* InSb (P-6m2): PET-OMAD-S (machine-learned potential) mean atomic volume 26.2 Å³ per atom [lab value: InSb (F-43m): volume 33.98 Å³/atom (diffraction)]
* monoclinic Zr3CN2 (C2/m, monoclinic): vdW-DF-cx mean atomic volume 12.3 Å³ per atom
* orthorhombic ordered NaCaSb0.5As0.5 (Pmm2, orthorhombic): PBE mean atomic volume 28.8 Å³ per atom
* α-quartz GeO2, +1.2% isotropic strain within the (0001) plane: PBE mean atomic volume 14.6 Å³ per atom [lab value: unstrained GeO2 (P3121): volume 13.54 Å³/atom (298 K, diffraction)]